Within DFT-PBEsol, argutite (germanium(IV) oxide) is found to have a calculated direct band gap of 1.566 eV. When it is measured, the band gap is 4.68 eV (rutile, 10 K, optical absorption).
Within DFT-PBE, ZnGaS$_2$Cl in No. 10 is found to have a min. optical phonon freq. at Γ (imag. as negative) of -118.8 cm⁻¹.
Hf$_3$GeO$_8$ in No. 215 ((111) in-plane biaxial strain of -2%) was studied in SevenNet-l3i5 (machine-learned potential), where its average volume per atom equals 11 Å³ per atom.
Sc2Ga2AlN5 in R3m was studied in DFT (LDA), where its average volume per atom equals 10 Å³ per atom.
Within DFT-PBEsol, Ta$_3$Hf$_2$C$_5$ in No. 139 is found to have an average volume per atom of 11 Å³ per atom.
Within DFT-PBE, Al$_4$C$_2$Ge in No. 160 (remark: doubtful: it includes the strain energy of another functional's geometry) is found to have a heat of formation of 0.1 eV per atom.
Hf3CN in R-3 was studied in PET-OMat-S (machine-learned potential), where its min. optical phonon freq. at Γ (imag. as negative) equals 108.3 cm⁻¹.
Within HSE06@PBE, ordered Ge$_{1.5}$Si$_{1.5}$N$_4$ in No. 44 (-3% strain applied along the [100] axis) is found to have a calculated direct band gap of 3.461 eV.
Mn$_3$Ir in No. 194 was studied in DFT-PBE, where its a-axis lattice constant equals 5.167 Å, its lattice parameter c equals 4.040 Å, its D$_{calc}$ equals 12.69 g/cm³, its average distance from each atom to its closest neighbor equals 2.460 Å, its smallest first-neighbour distance of manganese equals 2.424 Å and its distance from Mn to its farthest first-shell neighbor equals 2.743 Å. Measurements on Mn3Ir (L12 (AuCu3 type), Pm-3m) find a density of 11070 kg/m³.
Within MACE-MPA-0 (machine-learned potential), magnesium silicon arsenide (MgSiAs$_2$) in No. 166 ((0001) in-plane biaxial strain of +1%) (remark: without LO-TO splitting) is found to have a top zone-centre optical mode of 279 cm⁻¹.
An atomically thin sheet of Hf$_2$TiSnS$_8$ (ε$_{biax}$ = +0.8% in plane) was studied in DFT-HSE06, where its calculated direct band gap equals 1.615 eV.
AlSb$_2$PTe$_5$ in No. 156 was studied in rev-vdW-DF2 (remark: doubtful), where its density of states N(E) averaged over approximately E$_F$ ± 0.2 eV equals 0.199 states/eV per atom.
Within DFT-PBE, ordered CdSe$_{0.75}$Te$_{0.25}$ in No. 156 is found to have an average volume per atom of 31 Å³ per atom.
Within DFT-r2SCAN, CaB$_3$C$_3$ in No. 160 is found to have a density of states N(E) averaged over approximately E$_F$ ± 0.2 eV of 0.337 states/eV per atom.
A15 triniobium germanide (+2% biaxial strain in (110), no Poisson relaxation) was studied in PET-OMat-S (machine-learned potential), where its E$_{strain}$ equals 14.47 meV atom⁻¹ and its average of the two in-plane principal stresses (tension taken as positive) equals 6.347 GPa.
Within DFT-PBE, cubic perovskite lead hafnium oxide is found to have a calculated direct band gap of 2.477 eV. In the lab, PbHfO3 (perovskite, Pbam) shows a band gap of 3.4 eV (optical measurement).
SbS2 in C2/c was studied in SCAN, where its calculated VBM–CBM gap equals 0.4 eV.
ordered Ge$_{0.5}$Sn$_{0.5}$TaC in No. 156 ((0001) in-plane biaxial strain of -1%) was studied in DFT (LDA), where its density of states N(E) averaged over approximately E$_F$ ± 0.2 eV equals 0.505 states/eV per atom, its E$_{strain}$ equals 2.576 meV atom⁻¹ and its average of the two in-plane principal stresses (tension taken as positive) equals -2.461 GPa.
Sb$_2$FeGaO$_6$ in No. 146 was studied in WC (remark: doubtful: it includes the strain energy of another functional's geometry), where its heat of formation equals -1.4 eV per atom.
3R-MoS2 in R3m was studied in HSE06@PBE, where its calculated VBM–CBM gap equals 1.3 eV.
wurtzite gallium monoarsenide in No. 186 was studied in PET-MAD-S 1.6 (machine-learned potential), where its average volume per atom equals 23 Å³ per atom. When GaAs (F-43m) is measured, the volume is 22.59 Å³/atom (diffraction).
TlGaSeTe in No. 160 was studied in MACE-MPA-0+D3(BJ) (machine-learned potential), where its elastic stiffness coefficient c$_{44}$ equals 10.73 GPa and its Voigt-Reuss-Hill Poisson ratio ν$_{VRH}$ equals 0.272.
ordered GeS$_{0.25}$Se$_{0.75}$ in No. 6 was studied in DFT-PBE, where its average electron effective mass equals 0.25 m_e.
Within optB86b-vdW, PdNi$_3$Si$_2$ in No. 164 (under an applied pressure of 4.5 GPa) is found to have a calculated VBM–CBM gap of 0.0 eV.